compound, space group, system, functional, remark, result, expt.
In5 P2 Sb3, Immm, [100]–[001] shear strain: +3.38%, HSE06 hybrid DFT, -, theoretical bandgap 0.00 eV, -
Al6 Mg1 Sc1, P4/mmm, under biaxial strain of -0.5% in the (001) plane, GGA-PBEsol, -, volume 17.1 Å³/atom, -
Xe, P6₃/mmc, P = 8 GPa, LDA (VWN), -, theoretical bandgap 6.06 eV, Xe (Fm-3m) at ambient pressure: band gap = 9.29 eV
Al1 Lu4 Mg3, P4/mmm, -, HSE06 hybrid DFT, -, electronic DOS in a window of about ±0.2 eV centered on the Fermi energy 0.561 states/eV per atom; G_Hill 35.78 GPa; modulus of elasticity (Hill average) 86.94 GPa; elastic stiffness coefficient c11 75.20 GPa; elastic stiffness coefficient c12 35.76 GPa; elastic stiffness coefficient c13 41.22 GPa, -
MgCs2SiTeSe3, Cm, -, r2SCAN meta-GGA, -, m_e* 0.68 mₑ, -
Au1 Mg1 Ru1 Ta1, F4̄3m, at the lattice parameters of MgTaRuIr, MACE-MPA-0 (machine-learned potential), -, elastic stiffness coefficient c11 214.4 GPa; elastic stiffness coefficient c12 229.5 GPa; elastic stiffness coefficient c44 80.92 GPa, -
Ge1 N1 O2 Sc1, Imma, -, MACE-MPA-0 (machine-learned potential), -, enthalpy of formation -1.77 eV/atom, -
As3 Mg2 P1 Sn2, Pm, -, HSE12s, doubtful: it includes the strain energy of another functional's geometry, total energy with respect to the C2-ordered phase 41.65 meV atom⁻¹, -
Pt2Mo-type VNi2, Immm, -, r2SCAN meta-GGA, -, electronic DOS in a window of about ±0.2 eV centered on the Fermi energy 0.832 states/eV per atom; average Fermi velocity 3.580 10⁵ m/s, -
BiVCl6, R-3, -, LDA+U, -, max. atomic spin moment m_s 1.865 μ_B, -
C₁₀H₈N₂S, P1̄, -, TM, -, m_e* 2.62 mₑ, -
Al3 Pt2, P3̄m1, -, TM, -, volume 15.8 Å³/atom, -
Fe4 Mn1 Pd3, P4/mmm, -, r2SCAN meta-GGA, -, density ρ 9.126 g/cc; ⟨d_NN⟩ 2.657 Å; lattice constant a 2.714 Å; lattice constant c 14.76 Å; average distance from the Mn site to its 12 nearest neighbors 2.663 Å, -
C₆H₆BIO₂, P1̄, P = 0.5 GPa, MS-B86bl, -, theoretical bandgap 3.63 eV, -
Bi2 Br1 Cl1 O2, -, "two-dimensional structure, -2% equibiaxial in-plane strain", r2SCAN meta-GGA, -, strain energy per atom 9.534 meV atom⁻¹; average in-plane stress (tensile positive) -2.942 N/m, -
Pd5 Ti2 Zr1, I4/mmm, -, r2SCAN meta-GGA, -, electronic DOS in a window of about ±0.4 eV centered on the Fermi energy 0.651 states/eV per atom; total energy with respect to the Imm2-ordered phase 12.42 meV atom⁻¹, -
C1 Ru1 Y2 Zn1, P4/mmm, -, HSE06 hybrid DFT, -, bulk elastic modulus 117 GPa, -
1T-NbSe2, P-3m1, -, r²SCAN+D3(BJ), -, enthalpy of formation -0.95 eV/atom, -
Al8 As4 Ga1 In1 P6, Pm, under biaxial strain of -0.75% in the (001) plane, HSE06 hybrid DFT, -, lattice constant a 6.802 Å; unit-cell edge length b 3.922 Å; lattice constant c 16.35 Å; density ρ 3.406 g/cc; ⟨d_NN⟩ 2.386 Å; shortest center-to-vertex distance in the Al coordination polyhedron 2.349 Å, -
Al1 Br2 Cl2 Cs1, R3m, -, MACE-MPA-0 (machine-learned potential), -, enthalpy of formation -1.30 eV/atom, -
Cu3 Ni2 Pd4 Sn3, P3m1, -, rVV10, -, electronic DOS in a window of about ±0.4 eV centered on the Fermi energy 0.490 states/eV per atom, -
Co3Cu3Sn2, Pmmm, -1% uniaxial strain along [010], GGA-PBEsol, -, lattice constant a 3.772 Å; unit-cell edge length b 3.743 Å; lattice constant c 7.271 Å; density ρ 9.784 g/cc; ⟨d_NN⟩ 2.606 Å; shortest center-to-vertex distance in the Sn coordination polyhedron 2.605 Å, -
trirutile Li₂TiF₆, -, under biaxial strain of +2.4% in the (100) plane, TASK, "doubtful: the run may have ended in a false, metastable or unconverged electronic or spin state", hole eff. mass (directional harmonic avg.) 4.304 mₑ, -
Bi2 Cd1 Ge2, I4/mmm, at the lattice parameters of Sn₂CdBi₂, GGA-PBEsol, -, ⟨d_NN⟩ 3.158 Å; average distance from the Ge site to its 4 nearest neighbors 2.920 Å, -